First-principles data

r2SCAN+rVV10 predicts that the (211) surface of SrPd3S4 (Pm-3n) has a surface formation energy of 0.93 J/m2.
PBEsol predicts that tetragonal SnPd5S (P4/mmm) has a V/N of 15.5 Å^3/atom.
HSE06, with the vacuum from r2SCAN+rVV10 gives the (10-10) surface of 2H-CuGaO2 (P63/mmc) an IP (HSE06) of 5.97 eV and an electron affinity χ of the lowest-energy surface calculated with HSE06 of 3.48 eV.
PBE gives orthorhombic CaBaSi2 (Pmmn) a volumetric mass density of 3.52 g/cm³, an energy above the convex hull of competing phases of 15 meV/atom, an E_coh per atom of 3.71 eV atom⁻¹ and a Fermi-level density of states of 0.37 per eV per atom.
the study of doping limits (r2SCAN+rVV10, against HSE06's band edges) predicts that orthorhombic SnCs2Cl4 (Aea2) has a p-type Fermi-level pinning energy above the valence-band maximum of 0.76 eV, a depth of the n-type pinning level below the bottom of the conduction band of 1.34 eV and a higher of the two doping limits, each measured into the gap from its band edge of 1.34 eV.
r2SCAN+rVV10 gives orthorhombic ZnO2H2 (P2_12_12_1) an E_f of -1.30 eV atom⁻¹. In experiments on it, the formation enthalpy is -641.9 kJ/mol (single crystal, 298 K).
PBEsol predicts that rhombohedral Zn25CdOS25 (R3) has a V/N of 19.1 Å^3/atom.
learned potential, on a structure that it relaxed and DFT didn't predicts that orthorhombic Bi3Ni4Sb(001) (Pmm2) has an adsorption energy of atomic hydrogen with the structure optimized and evaluated by a machine-learning potential of -0.27 eV, an adsorption energy of atomic oxygen with the structure optimized and evaluated by a machine-learning potential of 1.27 eV and an E_ads(H) − E_ads(O) (MLIP relaxation and energies) of -1.54 eV.
r2SCAN predicts that orthorhombic Ti2LuSi (Cmcm) has a net magnetization of 0.06 Bohr magnetons per atom.
r2SCAN predicts that orthorhombic Sn4Cu4Tb3(011) (Immm) has a r2SCAN-calculated energy of nondissociative adsorption of CH4 of -0.30 eV.
r2SCAN+rVV10 gives tetragonal TiZnBaSe4 (P4/nbm) a V/N of 29.1 Å^3/atom.
r2SCAN gives CsAu (Fm-3m) a V/N of 48.1 Å^3/atom. Experimentally, CsAu (Pm-3m) has a volume of 38.60 Å³/atom (293 K, diffraction).
r2SCAN+rVV10 predicts that the (010) surface of LiCN (Pnma) has a surface formation energy of 0.23 J/m2.
HSE06 gives orthorhombic Na5KP2 (Immm) a theoretical minimum direct energy gap of 0.49 eV.
r2SCAN+rVV10 predicts that monoclinic SnNa2S3 (C2/m) has a net magnetization of 0.00 Bohr magnetons per atom.
r2SCAN predicts that rhombohedral Bi3Ni9As8 (R-3m) has a V/N of 16.5 Å^3/atom.
DD-r2SCANH predicts that Be2SiO4 (P21/c) has a theoretical band gap of 10.38 eV. In the lab, Be2SiO4 (R-3) shows a band gap of 8.5 eV (single crystal, 300 K, estimate from VUV reflection and luminescence excitation spectra).
HSE (33% exact exchange) with PBEsol spin-orbit shift predicts that a solid solution of 43 mol% AlAs in GaAs, Mg-doped at a level of 10^18.2 cm⁻³, after growth at 800 °C with anion share 0.5 has an acceptor ionization energy E_A of 0.0433 eV.
r2SCAN gives the La–GaP(110) interface an n-type Schottky barrier height of 1.15 eV.
r2SCAN gives Heusler AlHfPd2 (Fm-3m) a V/N of 16.3 Å^3/atom.
r2SCAN predicts that triclinic Li2Cs2GeO4 (P-1) has a volumetric mass density of 4.59 g/cm³, an energy above the convex hull of competing phases of -23 meV/atom and an E_coh per atom of 4.17 eV atom⁻¹.
r2SCAN predicts that orthorhombic TaYON2 (Cmcm) has a theoretical band gap of 0.23 eV. As measured, TaYON2 (alloy, Pnma) has a band gap of 2.1 eV (diffuse reflectance).
r2SCAN-D4 gives Zn-[Ga]FER (0 Ge) a binding energy of CO of 63.9 kJ/mol, a binding energy of CO2 of 64.4 kJ/mol, a density (calc.) of 2.07 g/cm³ and a limiting pore aperture of 3.4 Å.
r2SCAN predicts that NaNb2Se4 (P-3m1) has a theoretical band gap of 0.00 eV.